DFT results

LaAgGaIn (space group F-43m) by MACE-MPA-0 (machine-learned potential) -> bulk modulus B_0 57 GPa
ZrTiZn10 (space group C2/m) by HSE06 -> bulk modulus B_0 90 GPa
NaBeSb (space group P-6m2) by LDA -> bulk modulus B_0 38 GPa
LiBiTe2 (space group R-3m) by LDA -> bulk modulus B_0 38 GPa
Pb3HgS4 (space group P4/mmm) by PBEsol -> bulk modulus B_0 61 GPa
W3Mo5 (space group P-4m2) by PET-OMAD-S (machine-learned potential) -> bulk modulus B_0 273 GPa
LuPt2Al3 (space group P6/mmm) by PBEsol -> bulk modulus B_0 144 GPa
K2ThSb2 (space group P-3m1) by PET-OMat-S (machine-learned potential) -> bulk modulus B_0 17 GPa
Nb2V4N3 (space group C2) by HSE06 -> bulk modulus B_0 294 GPa
Rh3Sb (space group I4/mmm) by PET-OMat-S (machine-learned potential) -> bulk modulus B_0 196 GPa
K3HfZr2Te6 (space group Cm) by PBEsol (remark: doubtful: it relaxed to a cell whose proportions differ from the given one's by over 8%) -> bulk modulus B_0 38 GPa
NbIrCuAl (space group F-43m) by PBEsol -> bulk modulus B_0 215 GPa
Rb2KCl3 (space group P-3m1) by PBEsol -> bulk modulus B_0 17 GPa
SnSi4C5 (space group Imm2) by r2SCAN -> bulk modulus B_0 205 GPa
BaMg3Se4 (space group Pm-3m) by PET-OMAD-S (machine-learned potential) -> bulk modulus B_0 53 GPa
Y6Al2N (space group Fm-3m) by SevenNet-l3i5 (machine-learned potential) -> bulk modulus B_0 79 GPa
MgTiAuPt (space group F-43m) by MACE-MPA-0 (machine-learned potential) -> bulk modulus B_0 128 GPa
MoP (space group P6_3/mmc) by PBEsol -> bulk modulus B_0 236 GPa [experimental value: MoP (WC-type hexagonal, P-6m2): bulk modulus = 213 GPa (powder, 300 K, high-pressure synchrotron XRD)]
Ge3Si2C (space group P3m1) by SevenNet-0 (machine-learned potential) -> bulk modulus B_0 82 GPa
InGa2AlAsSb3 (space group Cm) by PET-OMAD-S+D3(BJ) (machine-learned potential) -> bulk modulus B_0 55 GPa
Cd2MgSeTe2 (space group P3m1) by PET-OMAD-S (machine-learned potential) -> bulk modulus B_0 41 GPa
Ga3BP4 (space group Amm2) by GFN1-xTB (tight binding) -> bulk modulus B_0 83 GPa
BaSr2Ca3As6 (space group R32) by PET-MAD-S 1.6+D3(BJ) (machine-learned potential) -> bulk modulus B_0 44 GPa
BaIrCuZn (space group R3m) by MACE-MPA-0 (machine-learned potential) -> bulk modulus B_0 63 GPa
ZrIn2Ga (space group I4/mmm) by PBEsol -> bulk modulus B_0 96 GPa
BaZn4GeSi2 (space group P4/mmm) by PBEsol -> bulk modulus B_0 72 GPa
TiNbMn2 (space group P4/mmm) by PBEsol -> bulk modulus B_0 215 GPa
Ti4MoRu3 (space group P4/mmm) by PBEsol -> bulk modulus B_0 221 GPa
WNbGeSi3 (space group P4/mmm) by PET-OMAD-S (machine-learned potential) -> bulk modulus B_0 180 GPa
Sr3Zn2P4 (space group C2/m) by PBEsol -> bulk modulus B_0 59 GPa
Li2HfWO6 (space group R-3) by PBEsol -> bulk modulus B_0 140 GPa
Ti2NiSi (space group P4/mmm) by SevenNet-l3i5 (machine-learned potential) -> bulk modulus B_0 156 GPa